Computed values

formula	symmetry	functional	remark	average volume per atom [Å^3/atom]	measured
orthorhombic BaSrRh2Co2Sn4	Imma	r²SCAN+rVV10	-	21	-
monoclinic palladium selenite	C2/m	optB88-vdW	-	15	PdSeO3 (P21/m): volume 15.14 Å³/atom (193 K, diffraction)
monoclinic Ni2CuTeS5	Cm	rVV10	-	18	-
AuCu3-type YTl3	-	r²SCAN	-	27	volume 25.63 Å³/atom (diffraction)
cubic Ba3RaF8	Pm-3m	PET-MAD-S 1.6 (machine-learned potential)	-	20	-
tetragonal LuCuCoP2	I-4m2	r²SCAN	-	14	-
CrCl2I	Cmcm	optPBE-vdW	not the ground state	29	-
rhombohedral Li2PbMnCl6	R-3	HISS	-	24	-
orthorhombic TiMoGe4	F222	GGA-PBEsol	-	15	-
trigonal KNaTeBr6	P312	r²SCAN+rVV10	-	35	-
monoclinic YNb2O6	C2/m	SevenNet-0 (machine-learned potential)	-	14	-
hexagonal Y6NiSiGe	P-6	MACE-MPA-0 (machine-learned potential)	-	25	-
Au4As4SeS3	P1	rev-vdW-DF2	-	22	-
monoclinic La2GeBr2	C2/m	rev-vdW-DF2	-	33	-
NbV3Mo2Si4	Amm2	HISS	-	14	-
Sr4Ca4Si3Ge	I4mm	optPBE-vdW	-	31	-
tetragonal Mg2Sc2Zr	I4/mmm	GGA-PBEsol	-	23	-
monoclinic Na2ScSbS4	P2/m	PET-OMat-S+D3(BJ) (machine-learned potential)	-	21	-
trigonal Mg2Cd2S3Te	P3m1	PET-OMat-S (machine-learned potential)	-	27	-
monoclinic Sr2SnRuO6	C2/m	r²SCAN	-	13	-
orthorhombic PtSn4	Ccce	N12	-	23	volume 23.39 Å³/atom (diffraction)
tetragonal Y4CSn2	I4/mmm	r²SCAN+rVV10	-	26	-
orthorhombic hafnium diselenide	Pca21	PET-OMAD-S (machine-learned potential)	-	22	-
hexagonal LaCuGa	P-62m	GGA-PBEsol	-	20	-
triclinic Al5GaP5As	P1	r²SCAN+D3(BJ)-ATM	-	21	-
Sc2InN3	Pmmn	r²SCAN+D3(BJ)+SOC	-	12	-
orthorhombic MoPt2	Immm	EAM (force field)	-	15	volume 15.06 Å³/atom (diffraction)
FePtCu2	I-4m2	GGA-PBEsol	-	12	-
monoclinic Cd2Zn4S2TeSe3	Cm	PET-MAD-S 1.6 (machine-learned potential)	-	24	-
monoclinic ScBiO3	P21/c	MACE-MPA-0 (machine-learned potential)	-	15	ScBiO3 (C2): volume 13.73 Å³/atom (diffraction)
monoclinic Na5InS4	P21/m	PET-MAD-S 1.6 (machine-learned potential)	-	23	-
monoclinic Hg8SeS3Te4	C2	GGA-PBEsol	-	30	-